DFT results

YNi₂Ge₂ (I4/mmm, no. 139) by r²SCAN -> formation energy -0.72 eV per atom
Ca₂LaBiO₆ (R3̄, no. 148) by WC (remark: doubtful: it includes the strain energy of another functional's geometry) -> formation energy -2.43 eV per atom
TiV₃W₈ (P4̄m2, no. 115) by vdW-DF-C09 (remark: doubtful: it includes the strain energy of another functional's geometry) -> formation energy 0.37 eV per atom
FeB-type HfSi by MACE-MPA-0 (machine-learned potential) -> formation energy -0.83 eV per atom; vs measured: formation enthalpy = -142 kJ/mol (298 K)
Cu₉InSn₂ (P4/mmm, no. 123) by PET-OMat-S (machine-learned potential) -> elastic constant C44 45.14 GPa, Poisson's ratio (Hill average) 0.360, longitudinal speed of sound in a polycrystal 4.042 km/s, transverse speed of sound in a polycrystal 1.890 km/s, elastic Debye temperature 260.2 K
Fe (Fm3̄m, no. 225), +1.5% strain along the [111] axis, no transverse cell relaxation by LDA -> density of states within about 0.2 eV of the Fermi level 1.637 states/eV per atom, mean Fermi velocity 3.726 10⁵ m/s
La₂NiCu (Amm2, no. 38) by HSE06 (remark: doubtful: it includes the strain energy of another functional's geometry) -> formation energy -0.24 eV per atom
HfNb₅MoN₇ (I4mm, no. 107) by r²SCAN -> density of states within about 0.4 eV of the Fermi level 0.367 states/eV per atom
CdGa₂ (I4/mmm, no. 139) by r²SCAN -> volume 19.3 Å³ per atom
MnPd6In (P4/mmm) by PBEsol -> lattice constant a 3.918 Å, lattice constant c 7.780 Å, density 11.24 g/cm³, mean distance to the nearest neighbour 2.726 Å
Zr₈V (I4/mmm, no. 139) by PBEsol -> density of states within about 0.2 eV of the Fermi level 1.556 states/eV per atom
VPtSSe₃ (P3m1, no. 156), cell parameters taken from TaPtSSe₃ by PBEsol -> density of states within about 0.2 eV of the Fermi level 0.452 states/eV per atom, spin polarisation near the Fermi level 68.31 %, largest spin moment on one atom 1.556 μB
InAl5P2As4 (P3m1) by PBEsol -> calculated band gap 0.60 eV
AlFe (Pm3̄m, no. 221) by PET-OMat-S (machine-learned potential) -> volume 11.9 Å³ per atom; vs measured: volume = 12.32 Å³/atom (diffraction)
Ta₂O₅ (C2/m, no. 12) by rVV10 -> shear modulus (Hill average) 56.41 GPa, Young's modulus (Hill average) 154.8 GPa, Poisson's ratio (Hill average) 0.372, longitudinal speed of sound in a polycrystal 6.130 km/s, transverse speed of sound in a polycrystal 2.770 km/s, elastic Debye temperature 383.5 K; vs measured: Ta2O5 (phase not stated): shear modulus = 58 GPa (effective C44 of textured sputtered film, surface acoustic waves), Young's modulus = 116 GPa (film, ion-beam sputtered, 150 nm on fused silica, nanoindentation continuous stiffness), Poisson's ratio = 0.23 (deposited film), longitudinal speed of sound = 4.8 km/s (textured sputtered film, surface acoustic waves), transverse speed of sound = 2.6 km/s (textured sputtered film, surface acoustic waves)
RhCo₂Pt₂Al₅ (P4/mmm, no. 123) by HSE06 -> density of states within about 0.2 eV of the Fermi level 0.211 states/eV per atom, spin polarisation near the Fermi level 0.84 %, largest spin moment on one atom 1.438 μB
orthorhombic ZnSiN2 (Pna21), +3% shear strain between [001] and [100] by MS-B86bl -> electron effective mass 0.33 electron masses
PtNi₄Zn (Cmmm, no. 65), FM by PBEsol -> volume 11.6 Å³ per atom
NaLiZnTe₂ (P3m1, no. 156) by TASK -> calculated band gap 2.22 eV
AgCd2GaS4 (Pmn21) by PBEsol -> calculated band gap 1.02 eV; vs measured: band gap = 2.28 eV (single crystal, 297 K, optical absorption edge)
Nb₄RhCu (Cmmm, no. 65) by PBEsol -> reflectance at 589 nm 60.90 %, extinction coefficient at 589 nm 3.933, refractive index at 193 nm 1.052, extinction coefficient at 193 nm 2.574
Ir₂NbGe₂ (I4/mmm, no. 139) by HSE06 -> calculated band gap 0.00 eV
palmierite-type Sr₃V₂O₈, ε_biax = +3% in the (0001) plane, all other strains zero by HSE06 -> electron effective mass 1.86 electron masses
Co₅Pd₄Ni (P3m1, no. 156), -1% [11̄00] uniaxial strain by PBEsol -> mean transverse strain 0.307 %
Cr₂Rh₃ (I4/mmm, no. 139) by r²SCAN -> volume 12.8 Å³ per atom
PbMgSn2Te4 (Cmmm) by r2SCAN+rVV10 -> calculated band gap 0.00 eV
CrPd₁₂ (Im3̄, no. 204) by r²SCAN (remark: not the ground state) -> density of states within about 0.4 eV of the Fermi level 1.380 states/eV per atom, spin polarisation near the Fermi level 35.42 %, largest spin moment on one atom 3.123 μB
Mn₄PtPd₂Ni₃ (P4mm, no. 99) by MACE-MPA-0 (machine-learned potential) -> shear modulus (Hill average) 52.83 GPa, Young's modulus (Hill average) 143.2 GPa, elastic constant C11 194.5 GPa, elastic constant C12 140.8 GPa, elastic constant C13 155.8 GPa, elastic constant C33 184.4 GPa
MnIrCoSn (F4̄3m, no. 216) by RPA@PBEsol (remark: doubtful: it includes the strain energy of another functional's geometry) -> formation energy -0.27 eV per atom
Au₆BBi₂ (Fm3̄m, no. 225), cell parameters taken from Pd₆BBi₂ by PBEsol -> density of states within about 0.2 eV of the Fermi level 0.329 states/eV per atom
PtPdFe3 (I4mm) by MACE-MPA-0 (machine-learned potential) -> bulk modulus 170 GPa
Ga5Al2As5Sb2 (R3m), +4.5% uniaxial strain along [0001], other dimensions held by r²SCAN -> energy relative to the unstrained cell 19.71 meV/atom, uniaxial stress, positive in tension 5.577 GPa